DFT-PBEsol predicts that TiSiC2 (space group P-4m2, no. 115) has an average volume per atom of 11.6 A^3/atom. PET-MAD-S 1.6+D3(BJ) (machine-learned potential) predicts that Cd4Hg3S6Se (space group R3m) has an average volume per atom of 25.8 A^3/atom. DFT-PBEsol predicts that Ca3Sn2GeTe6 (space group P1) has an average volume per atom of 30.6 A^3/atom. HISS predicts that HfPd2Au (space group I4/mmm, no. 139) has an average volume per atom of 16.4 A^3/atom. DFT-HSE06 gives YSc4InN6 (space group Pmmm) an average volume per atom of 12.1 A^3/atom. MACE-MPA-0 (machine-learned potential) gives SrGeO3 (space group Pm-3m) an average volume per atom of 11.4 A^3/atom. Experimentally, SrGeO3 (C2/c) has a volume of 15.91 Å³/atom (293 K, diffraction). PET-OMat-S (machine-learned potential) gives Tl3VSe4 (space group I-43m, no. 217) an average volume per atom of 31.0 A^3/atom. PET-MAD-S 1.6+D3(BJ) (machine-learned potential) gives PoSe2 (space group C2/m, no. 12) an average volume per atom of 29.2 A^3/atom. DFT-PBEsol gives SnGe5C2 (space group R3m, no. 160) (+1.5% biaxial strain in the (0001) plane) an average volume per atom of 19.1 A^3/atom. vdW-DF3-opt1 predicts that 1T-tantalum disulfide has an average volume per atom of 18.8 A^3/atom. Measurements on TaS2 (Fmm2) find a volume of 35.06 Å³/atom (diffraction). DFT-r2SCAN predicts that Rb2GeF4Br2 (space group I4/mmm, no. 139) has an average volume per atom of 25.0 A^3/atom. AM05 gives In5NP2As2 (space group R3m, no. 160) (-2.4% biaxial strain in the (0001) plane) an average volume per atom of 24.2 A^3/atom. OFR2 gives CaRuIrAs2 (space group I-4m2, no. 119) an average volume per atom of 18.5 A^3/atom. DFT (LDA) gives nitrogen (space group P63/mmc, no. 194) (+1.5% uniaxial strain along [11-20]) an average volume per atom of 18.0 A^3/atom. PET-OMat-S (machine-learned potential) predicts that BeZn3SeTeS2 (space group Pmm2, no. 25) has an average volume per atom of 21.5 A^3/atom. r2SCAN+SOC gives TiTa3Nb2N6 (space group R32, no. 155) an average volume per atom of 10.4 A^3/atom.